Simulation summary

With SevenNet-l3i5 (machine-learned potential), we obtain for WRuCN (Pmm2) (remark: without LO-TO splitting) a maximum zone-center phonon frequency (no LO-TO splitting) of 656 cm^-1.
Calculations on rock-salt ZrN (external pressure of 2.5 GPa) with SevenNet-l3i5 (machine-learned potential) (remark: without LO-TO splitting) yield a maximum zone-center phonon frequency (no LO-TO splitting) of 466 cm^-1.
With DFT (PBEsol), we obtain for ordered Mg$_{0.5}$Zn$_{0.5}$Se$_{0.5}$Te$_{0.5}$ (Pmm2) (biaxial ε$_{∥}$ = +1.5%, (001) plane) (remark: without LO-TO splitting) a maximum zone-center phonon frequency (no LO-TO splitting) of 276 cm^-1.
Calculations on 2H-GaP (-2.4% strain along the [0001] axis, no transverse cell relaxation) with DFT (PBEsol) (remark: without LO-TO splitting) yield a maximum zone-center phonon frequency (no LO-TO splitting) of 386 cm^-1. As measured, unstrained GaP (zinc blende, F-43m) has a highest zone-centre phonon of 367 cm⁻¹ (Raman spectroscopy).
With DFT (PBEsol), we obtain for ordered Ga$_{0.5}$Al$_{0.5}$N (R-3m) (at the lattice parameters of ScAlN$_{2}$) (remark: without LO-TO splitting) a maximum zone-center phonon frequency (no LO-TO splitting) of 669 cm^-1.
Calculations on GaAgO$_{2}$ (R-3m) (at the lattice parameters of AgInO$_{2}$) with PET-OMat-S+D3(BJ) (machine-learned potential) (remark: without LO-TO splitting) yield a maximum zone-center phonon frequency (no LO-TO splitting) of 501 cm^-1. When unstrained GaAgO2 (3-layer polytype, R-3m) is measured, the highest zone-centre phonon is 674 cm⁻¹ (powder, Raman).
Calculations on CdPbF$_{4}$ (P4/mmm) with PET-MAD-S 1.6 (machine-learned potential) (remark: without LO-TO splitting) yield a maximum zone-center phonon frequency (no LO-TO splitting) of 362 cm^-1.
Calculations on NiPd$_{2}$RuSi$_{2}$ (P3m1) with PET-OMat-S (machine-learned potential) (remark: without LO-TO splitting) yield a maximum zone-center phonon frequency (no LO-TO splitting) of 356 cm^-1.
Calculations on ordered Mg$_{0.25}$Zn$_{0.75}$O (I-42m) (biaxial ε$_{∥}$ = -1.5%, (100) plane) with DFT (PBE) (remark: without LO-TO splitting) yield a maximum zone-center phonon frequency (no LO-TO splitting) of 522 cm^-1.
With MACE-MPA-0 (machine-learned potential), we obtain for InLiTl$_{2}$Cl$_{6}$ (P-3m1) (remark: without LO-TO splitting) a maximum zone-center phonon frequency (no LO-TO splitting) of 294 cm^-1.
With PET-MAD-S 1.6 (machine-learned potential), we obtain for AlTlLi$_{2}$ (Fm-3m) (remark: without LO-TO splitting) a maximum zone-center phonon frequency (no LO-TO splitting) of 337 cm^-1.
With EAM (force field), we obtain for Al$_{2}$CuAu (P-3m1) (remark: without LO-TO splitting) a maximum zone-center phonon frequency (no LO-TO splitting) of 242 cm^-1.
With PET-OMat-S (machine-learned potential), we obtain for Ta$_{7}$W (P2/m) (remark: without LO-TO splitting) a maximum zone-center phonon frequency (no LO-TO splitting) of 154 cm^-1.
With DFT (PBE), we obtain for AgYCs$_{2}$F$_{6}$ (Fm-3m) (ε$_{biax}$ = +4.5% in the (110) plane, all other strains zero) (remark: without LO-TO splitting) a maximum zone-center phonon frequency (no LO-TO splitting) of 429 cm^-1.
With DFT-LDA, we obtain for δ-WN (under uniaxial strain of +0.8% in the [1-100] direction) (remark: without LO-TO splitting) a maximum zone-center phonon frequency (no LO-TO splitting) of 503 cm^-1.
With DFT (PBE), we obtain for ordered Cd$_{0.5}$Zn$_{0.5}$Te (P3m1) (remark: without LO-TO splitting) a maximum zone-center phonon frequency (no LO-TO splitting) of 165 cm^-1.